- Au8Pd4Y [I4/mmm, No. 139]: r2SCAN computed energy band gap 0.00 eV
- MoCsH2Cl8 [P-1, No. 2]: r2SCAN+U+rVV10 computed energy band gap 1.10 eV
- Al2Ga2Ni3 [R-3m, No. 166]: r2SCAN computed energy band gap 0.00 eV
- CsNpVO6 [Imma]: HSE06 computed energy band gap 1.94 eV
- NbAsO4 [P-1, No. 2]: HSE06 computed energy band gap 3.38 eV
- ULi2NaSe4 [I4/mmm, No. 139]: HSE06 computed energy band gap 1.56 eV
- Ga2Fe2CaC [P4/mmm, No. 123]: r2SCAN computed energy band gap 0.00 eV
- BiLaBa2O6 [R-3, No. 148]: r2SCAN computed energy band gap 2.78 eV; vs expt.: BiLaBa2O6 (C2/m): band gap = 1.6 eV (optical absorption)
- PaCaTl2S4 [P2/m, No. 10]: HSE06 computed energy band gap 0.94 eV
- Al6ScY2 [P6/mmm, No. 191]: r2SCAN computed energy band gap 0.00 eV
- SbAsTeSe2 [R3m, No. 160]: HSE06 computed energy band gap 0.48 eV
- K2WO4 [C2/m]: HSE06 computed energy band gap 6.20 eV
- Cr4CuO12 [C2, No. 5]: r2SCAN+U computed energy band gap 0.00 eV
- Pt4Sc [Imma, No. 74]: r2SCAN computed energy band gap 0.00 eV
- MnNiTe4 [P2/m, No. 10]: HSE06 computed energy band gap 0.00 eV
- Li5NpS6 [C2/m]: r2SCAN computed energy band gap 0.00 eV
- NaH2PO4·H2O [Pna21]: HSE06 computed energy band gap 7.15 eV
- TlNaO2 [R-3m, No. 166]: HSE06 computed energy band gap 1.84 eV
- MgMoO4·H2O [P-1, No. 2]: HSE06 computed energy band gap 5.70 eV
- Al2Fe3Ge3 [P-1, No. 2]: HSE06 computed energy band gap 0.00 eV
- CH3N5OZn [Pbcm]: HSE06 computed energy band gap 4.89 eV
- CrV8 [I4/mmm, No. 139]: r2SCAN computed energy band gap 0.00 eV
- FePtInO6 [P42nm]: HSE06 computed energy band gap 0.84 eV
- GaAg3Sr2 [Fmmm, No. 69]: r2SCAN computed energy band gap 0.00 eV